CsBa$_2$SnS$_4$Cl in P2$_1$/c, #14
functional: B3LYP
computed minimum direct energy gap: 3.88 eV

CuSCN in Pbca
functional: DFT (LDA)
E$_{form}$: 0.13 eV per atom

orthorhombic LaInO3 in Pnma
functional: AM05
unit cell dimension a: 5.944 Å
lattice constant b: 8.230 Å
c-axis length: 5.703 Å
measured: a = 5.94, b = 8.216, c = 5.723 Å (295 K, diffraction, on the paper's own axes)

face-centered cubic Pb
functional: DFT-PBEsol
unit cell dimension a: 4.936 Å
measured: a = 4.95 Å (polycrystal, 298 K, X-ray powder diffraction)

LaAl in Cmcm, #63
functional: BLYP
E$_{form}$: -0.44 eV per atom

NiAs-type PtSn
functional: BEEF-vdW
cell volume per atom: 21.4 Å³ per atom
measured: volume 19.81 Å³/atom (diffraction)

BaYb$_2$CuO$_5$ in Pnma, #62
functional: HSEsol
total magnetic moment per atom: 0.00 μ_B/atom

scheelite-type LiLuF$_4$
functional: hybrid DFT (HSE06)
bulk modulus K: 88 GPa
measured: bulk modulus 85 GPa (scheelite, 298 K, Birch-Murnaghan fit, synchrotron powder XRD)

double perovskite Cs$_2$NaBiCl$_6$
functional: vdW-DF3-opt2
computed minimum direct energy gap: 3.86 eV

chalcopyrite CuGaTe$_2$, geometry optimized at the r²SCAN+rVV10 level
functional: HISS
computed bandgap energy: 1.77 eV
measured: band gap 1.23 eV (chalcopyrite)

ilmenite FeTiO3 in R-3
functional: HSEsol
Fe spin moment: 3.41 Bohr magnetons
measured: ordered moment 4 μB (for Fe, approximate, neutron diffraction)

rock salt VN
functional: PBE+U
cell volume per atom: 9.5 Å³ per atom
measured: volume 8.77 Å³/atom (diffraction)

CsCl-type LaAg in Pm$\bar{3}$m, #221
functional: PET-OMat, Reuss's bound at 300 K, on a structure that the potential relaxed and DFT didn't
bulk modulus K: 47 GPa
measured: bulk modulus 48.9 GPa (270 K, from measured elastic constants)

Rb$_3$Sb$_2$Br$_9$ in P$\bar{3}$m1, #164
functional: HSE06+D3
unit cell dimension a: 7.694 Å
c-axis length: 9.534 Å
measured: a = 7.939, c = 9.718 Å (diffraction)

chalcopyrite CuGaS$_2$ in I$\bar{4}$2d, #122
functional: hybrid DFT (HSE06)
elastic stiffness c33: 113 GPa
elastic stiffness c44: 51.8 GPa
elastic stiffness c66: 51.7 GPa

YInO$_3$ in P6$_3$cm, #185
functional: r2SCAN+rVV10
unit cell dimension a: 6.270 Å
c-axis length: 12.246 Å
measured: a = 6.273, c = 12.256 Å (powder X-ray diffraction)